DFT results

Na3SeS2 (space group P-62m, no. 189) | r2SCAN+rVV10 | cell volume per atom: 23.0 Å³/atom
YCoAl2 (space group Cmcm, no. 63) | r²SCAN | cell volume per atom: 17.6 Å³/atom
Sc2ZrTaReOs3 (space group Pmm2) | r²SCAN | cell volume per atom: 16.6 Å³/atom
Pd4ZnAs (space group Pnma, no. 62) | r²SCAN | cell volume per atom: 15.1 Å³/atom
germanium(IV) oxide (space group Pnma, no. 62) | HSE | cell volume per atom: 12.8 Å³/atom [lab value: GeO2 (P42/mnm): volume = 9.26 Å³/atom (diffraction)]
zinc diazide (space group C2, no. 5) | r2SCAN+rVV10 | cell volume per atom: 13.5 Å³/atom
Ti8C2N5 (space group Immm) | GGA-PBEsol | cell volume per atom: 10.0 Å³/atom
CsBa3(CN2)(N3)F4 (space group P-42m, no. 111) | r2SCAN+rVV10 | cell volume per atom: 18.8 Å³/atom
Sr2MgSb2 (space group P42/mcm) | r2SCAN+rVV10 | cell volume per atom: 33.2 Å³/atom
K6Li3Al3Sb2As4 (space group C2/c, no. 15) | r2SCAN+rVV10 | cell volume per atom: 26.2 Å³/atom
TaV2Sn2C2 (space group R-3m, no. 166) | GGA-PBEsol | cell volume per atom: 13.9 Å³/atom
Sc3Mo8N16 (space group R-3m, no. 166) | r²SCAN | cell volume per atom: 10.1 Å³/atom
perrhenic anhydride (space group Cmc2_1, no. 36) | r²SCAN | cell volume per atom: 13.3 Å³/atom [lab value: Re2O7 (P212121): volume = 14.38 Å³/atom (diffraction)]
Na2Ca3(O2)4 (space group C2/c, no. 15) | HSE | cell volume per atom: 12.6 Å³/atom
Pd7Al13 (space group Cm, no. 8) | r²SCAN | cell volume per atom: 16.1 Å³/atom
MgAs2 (space group I4_122, no. 98) | r2SCAN+rVV10 | cell volume per atom: 23.9 Å³/atom
CoNi5Al2 (space group I4/mmm, no. 139) | r²SCAN | cell volume per atom: 11.1 Å³/atom
Ni2ZnSi3 (space group R3m, no. 160) | r²SCAN | cell volume per atom: 13.2 Å³/atom
ScSiS3 (space group C2/m, no. 12) | r²SCAN | cell volume per atom: 22.3 Å³/atom
CaFe3Co2 (space group P6/mmm, no. 191) | r²SCAN | cell volume per atom: 14.8 Å³/atom
A-site-ordered perovskite strontium copper titanate | HSE | cell volume per atom: 10.2 Å³/atom
CuCoVO6 (space group P2_1, no. 4) | r²SCAN | cell volume per atom: 9.3 Å³/atom
MgIn2Se2S2 (space group R-3m, no. 166) | r2SCAN+rVV10 | cell volume per atom: 25.5 Å³/atom
CuGaO2 (space group Pna21), no spin | HSE06+D3 | cell volume per atom: 11.6 Å³/atom [lab value: CuGaO2 (Pna21): volume = 11.90 Å³/atom (293 K, diffraction)]